DFT results

hybrid DFT (HSE06) gives gallium-site silver (Ag_Ga) in tetragonal Pt5GaP [P4/mmm, #123] (site fraction 1/4) a density of states N(E) averaged over approximately E_F ± 0.4 eV of 0.222 states/eV per atom.
hybrid DFT (HSE06) predicts that the (10-10) face of trigonal Mn2AlO6 [P-31m, #162] (4.1 Å thick) has a magnetic moment per atom of 0.56 μB/atom.
PET-MAD-S 1.6 (machine-learned potential) gives tetragonal InTe [I4/mcm] an enthalpy of formation of -0.40 eV atom⁻¹. In the lab, it shows a formation enthalpy of -71.2 kJ/mol (298.15 K, direct synthesis in a calorimetric bomb).
HSE12s gives the (001) face of orthorhombic ScAgSe2 [P212121, #19] (6.5 Å thick) an ionization potential (IP) of 6.83 eV.
r2SCAN+SOC predicts that a neutral gallium vacancy (V_Ga) (4-fold site) in tetragonal La2Ir4CuGa3 [P-4m2, #115] (simulation box of 30 atoms) has a density of states N(E) averaged over approximately E_F ± 0.4 eV of 0.508 states/eV per atom.
DFT-LDA gives a neutral silver vacancy (V_Ag) in tetragonal CaAg2Zn2 [I4/mmm, #139] (pure-element reservoirs, 25-atom supercell) (remark: doubtful: it includes the strain energy of another functional's geometry) a formation energy of 1.36 eV.
DFT (r2SCAN) gives magnesium-site copper (Cu_Mg) (site 2 of 2) in orthorhombic Mg3CdO4 [Pmn21, #31] (site fraction 1/12) a lattice parameter a of 6.754 Å, a unit-cell edge length b of 5.746 Å, a lattice parameter c of 5.267 Å, an average bond length at the dopant site (4 nearest neighbors) of 1.987 Å and a change in cell volume per atom of -0.220 %.
hybrid DFT (HSE06) predicts that tin-site lead (Pb_Sn) in rhombohedral RaB2SnO6 [R-3, #148] (site fraction 1/7) has a calculated largest E_g near the Fermi energy of 4.553 eV and a calculated HOMO-LUMO gap of 4.553 eV.
HISS gives a neutral nickel vacancy (V_Ni) (8-fold site) in hexagonal BaNi4Ga6 [P-6m2, #187] (simulation box of 33 atoms) a density of states N(E) averaged over approximately E_F ± 0.4 eV of 0.315 states/eV per atom.
DFT (r2SCAN) gives the (110) face of tetragonal Y2IrIn [P4/mmm, #123] (4.9 Å thick) a density of states N(E) averaged over approximately E_F ± 0.2 eV of 0.595 states/eV per atom.
DFT (r2SCAN) predicts that the (110) face of tetragonal La5As4S [I4/mmm, #139] (9.1 Å thick) has an average nearest-neighbour interatomic distance of 2.997 Å, a film thickness measured between the outermost atomic centers of 6.208 Å and a smallest interatomic separation of 2.865 Å.
DFT (PBEsol) gives the (11-20) face of trigonal In4NP3 [P3m1, #156] (10.0 Å thick) an ionization potential (IP) of 5.20 eV.
MS1 gives a neutral O vacancy in Sr2TiAlO6 [Fm-3m] (40-atom cell) a density of states N(E) averaged over approximately E_F ± 0.4 eV of 0.303 states/eV per atom.
hybrid DFT (HSE06) gives the (010) face of monoclinic PbCdOCl2 [P21/c, #14] (12.1 Å thick) a calculated smallest direct gap of 4.564 eV.
DFT-LDA gives a (001) slab of Au3Cu2 (approximately 13 Å in thickness, {111}-oriented in the parent tetragonal frame, silver in place of the outermost gold) (remark: doubtful) a density of states N(E) averaged over approximately E_F ± 0.2 eV of 0.319 states/eV per atom.
hybrid DFT (HSE06) predicts that the (010) surface of K3Na2I5 [Immm] (3.4 Å film) has an ionization potential (IP) of 6.33 eV.
SevenNet-l3i5 (machine-learned potential) gives a neutral molybdenum-on-tellurium antisite defect (Mo_Te) (site 5 of 6) in monoclinic WMo3Se2Te6 [Cm, #8] (pure-element reservoirs, 24-atom supercell) (remark: doubtful: it includes the strain energy of another functional's geometry) a formation energy of 2.61 eV.
DFT (r2SCAN) gives monoclinic Cs2Cd2OSe2 [C2/m, #12] a lattice parameter a of 13.43 Å, a unit-cell edge length b of 4.380 Å and a lattice parameter c of 8.281 Å.
hybrid DFT (HSE06) gives rhombohedral SrPdF6 [R-3m, #166] (remark: doubtful) a m_e* of 1.53 m₀.
DFT (r2SCAN) gives Se substituting for Sb in Ga5AlP4Sb2 [Pmm2] (1 in 8) a substitutional energy of -0.12 eV.
DFT-LDA predicts that a neutral La vacancy (site 1 of 2) in La8Sb5Te [I-4] (28-atom cell) has a density of states N(E) averaged over approximately E_F ± 0.4 eV of 0.933 states/eV per atom.
DFT (r2SCAN) gives a (010) slab of WIrCo2 (t_film ≈ 9 Å, surface ∥ parent {10-10}_hex, Ni replacing the outermost Ir) a magnetic moment per atom of 0.50 μB/atom.
SevenNet-l3i5 (machine-learned potential) predicts that the (110) face of orthorhombic YTaN2O [Pmc21, #26] (12.5 Å thick) has an E_surf of 1.23 J/m².
hybrid DFT (HSE06) predicts that the (001) face of cubic ReAl12 [Im-3, #204] (11.2 Å thick) has a work function φ of 3.96 eV.
DFT (r2SCAN) gives the (001) face of orthorhombic TiRh [Cmcm, #63] (8.5 Å thick) a work function φ of 4.43 eV.
r2SCAN+D3(BJ) predicts that a neutral aluminum vacancy (V_Al) (site 1 of 5) in trigonal In3Al5N6P2 [P3m1, #156] (pure-element reservoirs, 64-atom supercell) has a formation energy of 5.66 eV.
DFT (r2SCAN) predicts that a neutral boron vacancy (V_B) in trigonal Al2BP2As [P3m1, #156] (simulation box of 54 atoms) has a maximum displacement of a host atom from its unrelaxed position of 0.310 Å.
DSH gives TlCdSbCl6 [P312] a calculated largest E_g near the Fermi energy of 4.697 eV and a calculated HOMO-LUMO gap of 4.697 eV.
DFT (PBEsol) gives a neutral silicon vacancy (V_Si) in monoclinic AuCu4Si [C2/m, #12] (simulation box of 24 atoms) (remark: doubtful) a density of states N(E) averaged over approximately E_F ± 0.4 eV of 0.303 states/eV per atom.
hybrid DFT (HSE06) predicts that lanthanum-site calcium (Ca_La) in tetragonal MgLa2Si2 [P4/mbm, #127] (site fraction 1/12) has a density of states N(E) averaged over approximately E_F ± 0.4 eV of 0.317 states/eV per atom.
DFT (r2SCAN) gives Co8AlB3 [P422] a calculated density of 7.808 g cm⁻³, an average nearest-neighbour interatomic distance of 2.113 Å, a lattice parameter a of 5.066 Å, a lattice parameter c of 4.399 Å, an average distance from B to its 10 nearest neighbors of 2.165 Å and an average distance from Al to its 10 nearest neighbors of 2.268 Å.
N12-SX predicts that the (100) face of tetragonal In4AlAs5 [I-4, #82] (19.0 Å thick) has a calculated smallest direct gap of 1.506 eV.